DFT results

Compound  Symmetry  System  Method  Remark  Result  measured
Ga2Te3 (gallium(III) telluride)  I41md  -  DFT (PBEsol)  -  formation energy -0.24 eV/atom  Ga2Te3 (F-43m): formation enthalpy = -199 kJ/mol (298 K, calorimetry)
Be3Cd2STe4  R3m  -  PET-MAD-S 1.6+D3(BJ) (machine-learned potential)  -  volume 25.0 Å³/atom  -
BiHf3  Pm-3n  -  hybrid DFT (HSE06)  doubtful: it includes the strain energy of another functional's geometry  formation energy -0.05 eV/atom  -
Hf3CO2  Immm  (001)-plane biaxial strain: -1%  DFT (r2SCAN)  -  lattice constant a 3.147 Å; lattice constant b 4.457 Å; lattice constant c 10.26 Å; density 13.37 g/cm³; mean distance to the nearest neighbour 2.215 Å; shortest distance from O to its first shell of neighbours 2.253 Å  -
GaIn3Sc3N7  R3m  -  r²SCAN+D3(BJ)-ATM  -  electron effective mass 0.39 m_e  -
MoTa2W3  P2/m  -  MACE-MPA-0 (machine-learned potential)  -  shear modulus (Hill average) 115.0 GPa; Young's modulus (Hill average) 307.5 GPa; Poisson's ratio (Hill average) 0.337; longitudinal speed of sound in a polycrystal 5.287 km/s; transverse speed of sound in a polycrystal 2.619 km/s; elastic Debye temperature 342.6 K  -
HgCuAgGeSe4  I-4  (100)-plane biaxial strain: +1%  PET-MAD-S 1.6+D3(BJ) (machine-learned potential)  -  volume 24.5 Å³/atom  -
2H-tungsten disulfide  P63/mmc  under uniaxial strain of +2% in the [1-100] direction, other dimensions fixed  optB86b-vdW  -  calculated band gap 0.98 eV  unstrained WS2 (2H, P63/mmc): band gap = 1.35 eV
Be3Mg2STe4  R3m  -  DFT (r2SCAN)  -  volume 25.1 Å³/atom  -
GaSnSb  P-3m1  +1.5% uniaxial strain along [1-100]  DFT (r2SCAN)  -  density of states within about 0.2 eV of the Fermi level 0.019 states/eV per atom; energy relative to the unstrained cell 1.530 meV/atom; uniaxial stress, positive in tension 1.041 GPa  -
AlGaIn2P4  P3m1  -  hybrid DFT (HSE06)  -  formation energy -0.44 eV/atom  -
RbTlAu2I4  I222  -  DFT (PBEsol)  -  volume 37.8 Å³/atom  -
HfRhNiCu  Pmmm  -0.8% biaxial strain in the (001) plane  r²SCAN+rVV10  -  density of states within about 0.2 eV of the Fermi level 0.265 states/eV per atom; mean Fermi velocity 3.069 10⁵ m/s; energy relative to the unstrained cell 1.794 meV/atom; mean in-plane stress, positive in tension -2.675 GPa  -
A15 AuNb3  -  (110) biaxial strain, ε_∥ = +1%, ε_⊥ = 0  DFT (PBEsol)  without LO-TO splitting  highest zone-center phonon 223 cm-1  -
δ-yttrium dihydride  -  -  WC  -  calculated band gap 0.00 eV  -
HfSnSSe3  Cm  -  optB86b-vdW  -  calculated band gap 0.58 eV  -
In3Al3Fe4Mn2  I4/mmm  -  DFT-LDA  -  density of states within about 0.4 eV of the Fermi level 1.098 states/eV per atom; spin polarisation near the Fermi level -58.66 %; largest spin moment on one atom 2.587 μB  -
Na2Li2SnO4  C2/m  +3% uniaxial strain along [100]  DFT (r2SCAN)  -  volume 12.0 Å³/atom  -
LaMgNO  Pmc21  -  r²SCAN+D3(BJ)-ATM  -  formation energy -2.14 eV/atom  -
AuPdSrGe2  F222  -  vdW-DF  -  density of states within about 0.4 eV of the Fermi level 0.441 states/eV per atom  -
Al4AuCu3  P4/mmm  -  DFT (PBEsol)  -  lowest optical phonon at the zone centre (negative if imaginary) 37.28 cm⁻¹  -
Ag2SrBaTe2F2  P4mm  -  DFT (r2SCAN)  -  electron effective mass 0.27 m_e  -
Ga3In2BSb6  Pmm2  -  r²SCAN+SOC  -  calculated band gap 0.00 eV  -
CdI2-type hafnium disulfide  -  at 4 GPa  r²SCAN+rVV10  -  volume 20.4 Å³/atom  -